Simulation summary

| Formula | Symmetry | lab value | Functional | Result |
|---|---|---|---|---|
| orthorhombic Y<sub>2</sub>HfO<sub>5</sub> | Pnma | - | r2SCAN meta-GGA | slope of E<sub>g</sub> versus pressure -3.3 meV/GPa; calculated band gap volume deformation potential 0.53 eV; calculated logarithmic volume derivative of the minimum direct bandgap 0.53 eV; bulk modulus (K) 160 GPa |
| orthorhombic potassium triniobate | Pmmn | KNb3O8 (Cmcm): optical gap = 3.7 eV (at an unstated temperature, on a powder) | HSE06 hybrid DFT | calculated E<sub>g</sub> 4.11 eV |
| triclinic K<sub>3</sub>AlP<sub>2</sub> | P-1 | - | r²SCAN+rVV10 | slope of E<sub>g</sub> versus pressure 43.5 meV/GPa; calculated band gap volume deformation potential -0.95 eV; calculated logarithmic volume derivative of the minimum direct bandgap -0.95 eV; bulk modulus (K) 21.9 GPa |
| rhombohedral Sc<sub>4</sub>CuGaAl<sub>2</sub> | R-3m | - | r2SCAN meta-GGA | heat of formation -0.45 eV/atom |